DFT results

r²SCAN+SOC gives a neutral N-on-As antisite (next to 3 Al and 1 In) in InAl2N2As (Cm) (36-atom cell) a mean density of states in a window of roughly ±0.4 eV centred on EF of 0.048 states/eV per atom. DFT-r2SCAN gives a Mg-on-Si substitution (MgSi) in ZrSiO₄ (I4₁/amd) (1 of 6 replaced) a computed width of the largest electronic gap close to EF of 4.626 eV and a computed HOMO-LUMO energy gap ΔEHL of 0.000 eV. When undoped ZrSiO4 (body-centred tetragonal, I41/amd) is measured, the band gap is 6.5 eV (approximate experimental value). HISS predicts that the (101) surface of PdFeOTe (P4/nmm) (7.0 Å film) (remark: doubtful: this k-mesh is coarse for a metal) has a work function φ of 4.80 eV. r²SCAN+rVV10 predicts that the ordered Sn₀.₄Ge₀.₆Se₀.₂Te₀.₈(112̄0) surface (R3m) (6.5 Å thick) (remark: doubtful: it includes the strain energy of another functional's geometry) has a surface energy γ of 0.48 J/m^2. HISS+SOC gives the Cd₃S₂Te(100) surface (Imm2) (8.5 Å thick) a computed Eg (direct) of 2.763 eV. DFT-HSE06 predicts that MgY₂Sc (P4mm) has a mean density of states in a window of roughly ±0.4 eV centred on EF of 1.054 states/eV per atom. SevenNet-l3i5 (machine-learned potential) predicts that V4AuSiC2 (P-6m2) has a C44 of 60.71 GPa, an isotropic Poisson ratio (VRH) of 0.353, a vL (polycrystal) of 5.966 km/s, a polycrystalline transverse sound velocity of 2.843 km/s and a Debye temperature ΘD from the average sound velocity of 416.2 K. DFT-r2SCAN predicts that the Zr₂ZnSi(010) surface (Amm2) (3.8 Å thick) has a work function φ of 3.75 eV. DFT (LDA) gives a neutral Ge vacancy (9-fold site) in Y2Ge3 (Immm) (25-atom cell) a mean density of states in a window of roughly ±0.4 eV centred on EF of 0.391 states/eV per atom. SOGGA predicts that a neutral Y-site vacancy (VY) (20-fold site) in Y₃Zn₂Al₇ (R3̄m) (pure-element reservoirs, 48-atom supercell) (remark: doubtful: it includes the strain energy of another functional's geometry) has a formation energy of 3.11 eV. DFT-HSE06 predicts that a neutral Zn-site vacancy (VZn) (next to 4 Ga and 8 Pd) in MgPd₄Zn₂Ga (P4/mmm) (pure-element reservoirs, 32-atom supercell) (remark: doubtful: it includes the strain energy of another functional's geometry) has a formation energy of 1.13 eV. BLYP gives the (100) surface of MgCdSSe (Pmn21) (6.2 Å film) (remark: doubtful: it includes the strain energy of another functional's geometry) a surface energy γ of 0.31 J/m^2. r²SCAN+rVV10 gives a Sb-on-Ta substitution (SbTa) in Ba₃LaTa₂O₉ (P3̄m1) (1 of 6 replaced) a substitutional energy of 3.08 eV. DFT-PBEsol predicts that Fe substituting for Cu in Cu2ZnSiSe4 (Pmn21) (1 in 8) has a computed HOMO-LUMO energy gap ΔEHL of 0.000 eV. SG4 predicts that Li substituting for Mg (site 3 of 3) in Mg5Y3 (Cmmm) (1 in 20) (remark: doubtful: it includes the strain energy of another functional's geometry) has a substitutional energy of 0.42 eV. HSE12 gives a neutral K-site vacancy (VK) (9-fold site) in K₇TaAs₄ (Pmn2₁) (simulation box of 24 atoms) (remark: doubtful: the k-mesh, or the interpolation on it, may be too coarse) a computed width of the largest electronic gap close to EF of 1.339 eV. In experiments on undoped K7TaAs4 (Pmn21), the band gap is 1.8 eV. r²SCAN+D3(BJ)-ATM gives HfGeO₄ (I4₁/amd) a formation enthalpy of -2.84 eV/atom. DFT-r2SCAN predicts that the neutral Li interstitial (Liᵢ) in ordered Sr₂PCl₀.₅Br₀.₅ (P2/m) (simulation box of 32 atoms) (remark: doubtful) has a total spin moment per cell of 0.352 Bohr magnetons and a largest single-site spin moment (m_max) of 0.013 Bohr magnetons. DD-RSH-CAM gives Mg2Zn6Sn4SO15 (Cm) a computed width of the largest electronic gap close to EF of 3.770 eV and a computed HOMO-LUMO energy gap ΔEHL of 3.770 eV. HSEsol predicts that the (010) surface of Rb2AgTaS4 (Fddd) (13.5 Å film) has a computed Eg (direct) of 2.964 eV. DFT (LDA) gives Al substituting for Ge (site 4 of 5) in Ge5Si2C (Pm) (2.5% Al) a mean density of states in a window of roughly ±0.4 eV centred on EF of 0.128 states/eV per atom. r²SCAN+D3(BJ)-ATM gives the Ti₂Rh(001) surface (Cmcm) (6.5 Å thick) a mean density of states in a window of roughly ±0.2 eV centred on EF of 1.287 states/eV per atom. DFT-PBEsol predicts that BaSe₂S (P4̄2₁m) (remark: doubtful) has a low-frequency dielectric constant of 14.4. DFT-r2SCAN gives a neutral Sc vacancy (next to 1 Cu and 1 Ru) in Sc8RuCu2 (P-1) (33-atom cell) (remark: doubtful: a label or description may not fit the structure that was computed) an average outward displacement of the defect's nearest neighbors of 0.098 Å.